First-principles data

formula; symmetry; method; remark; result; measured
orthorhombic Li3NaK8Sb4; Imm2; PET-MAD-S 1.6 (machine-learned potential); -; "Hill shear modulus 10.26 GPa; isotropic Young's modulus in the Voigt–Reuss–Hill (VRH) scheme 24.97 GPa; Poisson's ratio (Hill) 0.217; longitudinal wave velocity of the polycrystalline aggregate 3.384 km s⁻¹; shear sound speed (polycrystalline) 2.034 km s⁻¹; Debye temperature Θ_D from the average sound velocity 204.2 K"; -
monoclinic ZnHg3Cd2S6; Cm; Stillinger-Weber (force field); -; "Hill shear modulus 28.55 GPa; isotropic Young's modulus in the Voigt–Reuss–Hill (VRH) scheme 74.86 GPa; Poisson's ratio (Hill) 0.311; longitudinal wave velocity of the polycrystalline aggregate 4.089 km s⁻¹; shear sound speed (polycrystalline) 2.141 km s⁻¹; Debye temperature Θ_D from the average sound velocity 246.9 K"; -
orthorhombic Pb3FeMn2; Cmmm; r2SCAN; doubtful; "Hill shear modulus 30.37 GPa; isotropic Young's modulus in the Voigt–Reuss–Hill (VRH) scheme 76.99 GPa; local orbital moment on the most magnetic species 0.050 μ_B; Poisson's ratio (Hill) 0.268; longitudinal wave velocity of the polycrystalline aggregate 3.128 km s⁻¹; shear sound speed (polycrystalline) 1.762 km s⁻¹"; -
hexagonal Ti5BSn3; P6_3/mcm; SevenNet-0 (machine-learned potential); -; "Hill shear modulus 46.91 GPa; isotropic Young's modulus in the Voigt–Reuss–Hill (VRH) scheme 123.8 GPa; elastic constant C11 178.7 GPa; elastic constant C12 87.56 GPa; elastic constant C13 83.97 GPa; elastic constant C33 161.9 GPa"; -
orthorhombic Au3Zr; Pmmn; EAM (force field); doubtful: it relaxed to a cell whose proportions differ from the given one's by over 8%; "Hill shear modulus 18.52 GPa; isotropic Young's modulus in the Voigt–Reuss–Hill (VRH) scheme 53.21 GPa; Poisson's ratio (Hill) 0.436; longitudinal wave velocity of the polycrystalline aggregate 3.332 km s⁻¹; shear sound speed (polycrystalline) 1.121 km s⁻¹; Debye temperature Θ_D from the average sound velocity 141.8 K"; -
monoclinic Bi3AsS3; P2_1/m; PET-MAD-S 1.6 (machine-learned potential); -; "Hill shear modulus 15.83 GPa; isotropic Young's modulus in the Voigt–Reuss–Hill (VRH) scheme 39.85 GPa; Poisson's ratio (Hill) 0.259; longitudinal wave velocity of the polycrystalline aggregate 2.671 km s⁻¹; shear sound speed (polycrystalline) 1.523 km s⁻¹; Debye temperature Θ_D from the average sound velocity 166.5 K"; -
zinc blende gallium antimonide; F-43m; r2SCAN; -; "Hill shear modulus 31.85 GPa; isotropic Young's modulus in the Voigt–Reuss–Hill (VRH) scheme 79.41 GPa; energy difference ΔE with respect to the wurtzite phase -12.36 meV per atom; Poisson's ratio (Hill) 0.246; empirically predicted hardness H_V 4.810 GPa"; shear modulus = 34 GPa (polycrystal, 298 K), Young's modulus = 85 GPa (polycrystal, 298 K), Poisson's ratio = 0.248 (isotropic average of measured elastic constants), Knoop hardness = 4.39 GPa (single crystal)
Cs2Rb2KCuSb2; R-3m; MACE-MPA-0 (machine-learned potential); -; "Hill shear modulus 4.55 GPa; isotropic Young's modulus in the Voigt–Reuss–Hill (VRH) scheme 12.29 GPa; elastic constant C11 24.00 GPa; elastic constant C12 10.31 GPa; elastic constant C13 4.12 GPa; elastic constant C33 38.55 GPa"; -
rhombohedral Al3GaPSb3; R3m; PET-OMAD-S (machine-learned potential); -; "Hill shear modulus 27.81 GPa; isotropic Young's modulus in the Voigt–Reuss–Hill (VRH) scheme 71.27 GPa; elastic constant C11 94.21 GPa; elastic constant C12 35.17 GPa; elastic constant C13 30.43 GPa; elastic constant C33 109.4 GPa"; -
cubic Ti3MgC; Pm-3m; PET-MAD-S 1.6 (machine-learned potential); -; "Hill shear modulus 90.66 GPa; isotropic Young's modulus in the Voigt–Reuss–Hill (VRH) scheme 228.3 GPa; elastic constant C11 287.2 GPa; elastic constant C12 93.29 GPa; elastic constant C44 86.68 GPa; Poisson's ratio (Hill) 0.259"; -
orthorhombic Li2Au; Immm; PET-OMat-S (machine-learned potential); -; "Hill shear modulus 17.10 GPa; isotropic Young's modulus in the Voigt–Reuss–Hill (VRH) scheme 45.47 GPa; Poisson's ratio (Hill) 0.330; longitudinal wave velocity of the polycrystalline aggregate 2.979 km s⁻¹; shear sound speed (polycrystalline) 1.502 km s⁻¹; Debye temperature Θ_D from the average sound velocity 201.6 K"; -
tetragonal ZnHg4SeTe4; I-4m2; Stillinger-Weber (force field); -; "Hill shear modulus 15.97 GPa; isotropic Young's modulus in the Voigt–Reuss–Hill (VRH) scheme 42.94 GPa; elastic constant C11 71.19 GPa; elastic constant C12 30.28 GPa; elastic constant C13 37.29 GPa; elastic constant C33 61.63 GPa"; -